{"formula": "Al5Co2", "sg": "P63/mmc", "case": "temperature: 1600", "xc": "PET-MAD", "max(αa, αb, αc) − min(αa, αb, αc) for 300–1600 K (MD, universal ML potential) [ppm/K]": 1.7}
{"formula": "Sr16InRh7Ta8O48", "sg": "I4/m", "case": "(001) surface", "xc": "DFT (r2SCAN)", "surface formation energy [J m-2]": 1.37}
{"formula": "MoN2", "sg": "P-6m2", "case": "Be interstitial", "xc": "DFT (r2SCAN)", "remark": "may include the filling of a band", "Eb of one added Be atom [eV]": -3.51}
{"formula": "Ni24Ge8C", "sg": "P4/mmm", "case": "no spin", "xc": "DFT (r2SCAN)", "volume [Å³/atom]": 11.0}
{"formula": "NiSi64", "sg": "R-3m", "case": "Cu at the Ni position", "xc": "the study of a defect (r2SCAN, against HSE06's band edges)", "defect formation enthalpy at mid-gap EF under the growth conditions most favourable to the defect [eV]": -0.15}
{"formula": "Ba2WO5", "sg": "Pnma", "xc": "hybrid DFT (HSE06)", "computed minimum direct band gap [eV]": 4.34, "observed": "band gap = 3.9 eV (powder, UV-vis diffuse reflectance)"}
{"formula": "AlGaO3", "sg": "Pna21", "case": "(102) surface plane", "xc": "r2SCAN+rVV10", "surface formation energy [J m-2]": 1.83}
{"formula": "AgNaGeO3", "sg": "P212121", "case": "(120) surface plane", "xc": "DFT (r2SCAN)", "surface formation energy [J m-2]": 0.52}
{"formula": "Sc5S7", "sg": "C2/m", "case": "He interstitial", "xc": "DFT (r2SCAN)", "change in total magnetization of the cell upon insertion of one He atom [μ_B]": 0.00}
{"formula": "MoScB4", "sg": "Immm", "case": "(112) surface plane", "xc": "RPBE", "energy of hydrogen adsorption with the revised Perdew–Burke–Ernzerhof (RPBE) functional [eV]": -0.76, "energy of sulfur adsorption with the revised Perdew–Burke–Ernzerhof (RPBE) functional [eV]": -2.09, "RPBE adsorption energy of H relative to that of S [eV]": 1.33}
{"formula": "Sn7Be8TiAs12P4", "sg": "P1", "case": "(100) surface plane", "xc": "DFT (r2SCAN)", "remark": "may be polar", "surface formation energy [J m-2]": 0.92}
{"formula": "ordered Mg0.75Hg0.25Te", "sg": "P-43m", "case": "H interstitial", "xc": "r2SCAN+rVV10, against HSE06's band edges", "distance of the deepest charge transition level from the closer band edge [eV]": 0.65, "donor energy level below the bottom of the conduction band [eV]": 0.65, "acceptor transition level relative to the valence band maximum [eV]": 1.33, "defect formation energy of interstitial hydrogen in the +1 charge state for EF at the top of the valence band [eV]": 0.56}
{"formula": "Zr2TiC2", "sg": "C2/m", "case": "interstitial O", "xc": "DFT (r2SCAN)", "Eb of one added O atom [eV]": 5.91, "excess volume of the cell with one added O atom over the pristine cell [Å3]": 0.2, "change in total magnetization of the cell upon insertion of one O atom [μ_B]": 0.00}
{"formula": "W17RuSe36", "sg": "Amm2", "case": "no spin", "xc": "HSE06+D3", "computed band gap [eV]": 0.13}
{"formula": "GdBrF2", "sg": "P21/m", "xc": "DFT (r2SCAN)", "formation energy [eV per atom]": -3.63}
{"formula": "In4Ba", "sg": "I4/mmm", "case": "(112) surface plane", "xc": "DFT (r2SCAN)", "E_vac − EF [eV]": 3.63}
{"formula": "Hf3BeN", "sg": "Cmcm", "case": "(130) surface", "xc": "RPBE", "energy of hydrogen adsorption with the revised Perdew–Burke–Ernzerhof (RPBE) functional [eV]": -1.059}
{"formula": "orthorhombic ZnSnN2", "sg": "Pna21", "case": "Al on Sn's site", "xc": "a hydrogen-like model (on r2SCAN's band mass)", "remark": "a hydrogen-like estimate", "distance of the deepest charge transition level from the closer band edge [eV]": 0.05, "Al acceptor binding energy measured from the VBM [eV]": 0.05}
{"formula": "BeMg15Ge8Si8N32", "sg": "P1", "xc": "r2SCANh", "volume [Å³/atom]": 10.9}
{"formula": "GaMg2SbN4", "sg": "Pmn21", "case": "Cu interstitial", "xc": "the study of a defect (r2SCAN, against HSE06's band edges)", "defect formation enthalpy at mid-gap EF under the growth conditions most favourable to the defect [eV]": 2.41, "interstitial formation energy at mid-gap (elemental reference) [eV]": 2.41}
{"formula": "Mn5Ge3", "sg": "P63/mcm", "case": "(0001) surface plane", "xc": "DFT (r2SCAN)", "remark": "on (0001), O next to Mn, H to Ge and Mn", "activation barrier Ea for H2O(ads) dissociation calculated with the r2SCAN functional [eV]": 0.90, "r²SCAN barrier height Eb for dissociative chemisorption of gaseous H2O [eV]": 0.24, "r2SCAN TS energy for H2O dissociation relative to the gas-phase molecule and clean surface [eV]": 0.244}
{"formula": "Ru3Si", "sg": "P4/mmm", "case": "(001) surface", "xc": "DFT (r2SCAN)", "E_vac − EF [eV]": 4.66}
{"formula": "B2 BeCo", "case": "(110) surface plane", "xc": "DFT (r2SCAN)", "r²SCAN adsorption energy E_ads of molecularly adsorbed H2O [eV]": -0.65}
{"formula": "Sc5GeTe5", "sg": "C2/m", "xc": "r2SCAN+rVV10", "formation energy [eV per atom]": -1.35}
{"formula": "Ti3AlN2 MAX phase", "case": "(10-10) surface plane", "xc": "DFT (r2SCAN)", "E_vac − EF [eV]": 3.65}
{"formula": "Sn2AgAs3", "sg": "Cc", "case": "(010) surface plane", "xc": "r2SCAN+rVV10", "E_vac − EF [eV]": 4.71}
{"formula": "Y2AsO", "sg": "Pmmn", "case": "pH: 7", "xc": "a Pourbaix diagram (r2SCAN, with tabulated energies of ions and oxides)", "aqueous decomposition free energy ΔG_pbx at 1.23 V and pH 7 [eV per atom]": 3.92, "proportion of atoms other than O and H forming aqueous or gaseous species at 1.23 V and pH 7 [%]": 33, "PBR based on oxygen-containing solid products (pH 7, 1.23 V)": 0.9}
{"formula": "HfRb2F6", "sg": "P-3m1", "xc": "DFT (r2SCAN)", "mass density [g/cm³]": 4.99, "signed distance to the hull of all other phases (positive above) [meV per atom]": -21, "cohesive energy per atom [eV per atom]": 5.16}
{"formula": "β-Ti4Bi2O11", "xc": "r2SCAN+rVV10", "net magnetization [μ_B/atom]": 0.00}
{"formula": "In2Sc4O9", "sg": "P-3c1", "xc": "an optimally tuned hybrid (PBE-based, with a spin-orbit correction)", "excess of the minimum direct energy gap over Eg as predicted by the optimally tuned hybrid [eV]": 0.00}
{"formula": "Zr3Ta2Ga3", "sg": "P63/mcm", "xc": "r2SCAN+rVV10", "volume [Å³/atom]": 18.6}
{"formula": "MgB2O4", "sg": "P21/c", "xc": "DFT (r2SCAN)", "shear modulus [GPa]": 108, "E-modulus [GPa]": 265}